First-principles data

compound & symmetry & system & functional & volume [Å³/atom] & measured \\
\hline
barium magnesium zinc selenide (BaMgZnSe3) & Cmcm, no. 63 & - & PBEsol & 24 & - \\
AlAsO4 & I4_1/amd, no. 141 & - & r2SCAN & 10 & AlAsO4 (P3121): volume = 13.61 Å³/atom (173 K, diffraction) \\
lead cadmium selenide (Pb6CdSe7) & I4/mmm, no. 139 & biaxial ε_∥ = -1%, (110) plane & r2SCAN & 28 & - \\
GaS & R-3m & - & PET-OMat-S+D3(BJ) (machine-learned potential) & 21 & GaS (P63/mmc): volume = 21.57 Å³/atom (diffraction) \\